First-principles data

CdAu$_2$SiTe$_4$ (space group I$\bar{4}$2m, no. 121) by vdW-DF-C09 → V/N 31 Å³/atom
VP (space group I4$_1$md, no. 109) by PET-OMat-S (machine-learned potential) → V/N 13 Å³/atom; vs experimental value: VP (P63/mmc): volume = 13.62 Å³/atom (diffraction)
Cs$_2$GeCl$_5$I (space group I4mm, no. 107), +0.75% biaxial strain in the (110) plane by PET-OMAD-S (machine-learned potential) → V/N 32 Å³/atom
PtSnS$_2$SeTe (space group Cm, no. 8) by optB88-vdW → V/N 24 Å³/atom
Al$_2$ZnGeN$_4$ (space group Pm, no. 6) by PBEsol → V/N 11 Å³/atom
Al3PAsSb (space group C222), -2% uniaxial strain along [010] by r²SCAN → V/N 24 Å³/atom
TaTl$_2$KO$_4$ (space group Cm, no. 8), -1% biaxial strain in the (001) plane by PBEsol → V/N 21 Å³/atom
CrVMoTaC$_2$ (space group P4mm, no. 99) by MACE-MPA-0 (machine-learned potential) → V/N 12 Å³/atom